When In3Ru (P42/mnm, tetragonal) (+2.4% (110) biaxial strain, out-of-plane dimension fixed) is calculated with PBEsol, the E_strained − E_unstrained is 16.44 meV/atom and the mean in-plane stress σ∥ (positive = tensile) is 4.687 GPa. We ran r2SCAN+D3(BJ) on ZnBa2SbO6 (Fm-3m, cubic) and found that its formation enthalpy is -2.21 eV per atom. We ran r2SCAN+D3(BJ) on CaGeO3 perovskite (Pnma, orthorhombic) (+1% uniaxial deformation along [001], cell otherwise fixed) and found that its lowest Γ-point phonon frequency excluding acoustic modes (imaginary reported as negative) is 148.6 1/cm, its average electronic part of the relative permittivity is 4.078 and its mean long-wavelength refractive index is 2.019. When unstrained BN (cubic, F-43m) is measured, the thermal conductivity is 6 W/(cm K) (300 K). When unstrained BN (h-BN, P63/mmc) is measured, the thermal conductivity is 602 W/(m K) (in the basal plane, 298 K, trilayer, uncertainty 247). When unstrained BN (hexagonal (α-BN), P63/mmc) is measured, the thermal conductivity is 2.9 W/(m K) (along c). When w-BN ((11-20)-plane biaxial strain: +1%) is calculated with PET-OMat-S (machine-learned potential), the lattice thermal conductivity (κxx + κyy + κzz)/3 at room temperature is 552.9 W/(m·K), the κL (⊥ c, 300 K) is 572.2 W/(m·K), the lattice thermal conductivity in the c direction at room temperature is 514.3 W/(m·K) and the average κL at room temperature (isotopically pure) is 1045 W/(m·K). When Ni2HfSi2 (I4/mmm, tetragonal) is calculated with LDA (remark: without LO-TO splitting), the top zone-centre optical mode is 543 1/cm. We ran PBEsol on ordered CdSiP1.5Sb0.5 (C2, monoclinic) and found that its speed of sound (shear waves, polycrystal) is 2.761 km/s and its Debye temperature ΘD from the average sound velocity is 323.4 K. We ran LDA on TlBa2KI6 (R3, rhombohedral) (remark: doubtful: it includes the strain energy of another functional's geometry) and found that its formation enthalpy is -1.72 eV per atom. We ran PET-MAD-S 1.6 (machine-learned potential) on MgAs2 (I4122, tetragonal) and found that its formation enthalpy is -0.41 eV per atom. We ran PET-OMat-S (machine-learned potential) on ScGeSb (P4/nmm, tetragonal) and found that its volume per atom is 21.9 Å³ per atom. As measured, MoSe2 (R3m) has an optical gap of 1.54 eV (nanostructure, 1 layer, photoluminescence). We ran B1WC on 3R-MoSe2 (+1.5% uniaxial deformation along [11-20], cell otherwise fixed) and found that its computed band gap Eg is 1.56 eV. We ran PBEsol+D3(BJ) on CuAgBa2 (R3m, rhombohedral) ((11-20)-plane biaxial strain: -3%) and found that its N(E) within ~0.2 eV of EF is 0.679 states/eV per atom and its mean Fermi velocity ⟨vF⟩ is 3.697 10⁵ m/s. When ordered ScCuGe0.5Sn0.5 (P3m1, trigonal) is calculated with HSE06, the volume per atom is 17.8 Å³ per atom. We ran LDA on RhNaCs2F6 (Fm-3m, cubic) ((001)-plane biaxial strain: +1.5%) and found that its volume per atom is 15.6 Å³ per atom. We ran HSE06 on TaRb2FrO4 (I-42m, tetragonal) ((001)-plane biaxial strain: +1%) and found that its computed minimum direct energy gap is 4.804 eV. When Li2H6PtO6 (P-3) (-2.25% biaxial strain in the (0001) plane) is calculated with MACE-MPA-0+D3(BJ) (machine-learned potential), the volume per atom is 7.2 Å³ per atom. We ran vdW-DF-cx on InNbTa2 (P4/mmm, tetragonal) and found that its N(E) within ~0.2 eV of EF is 0.578 states/eV per atom.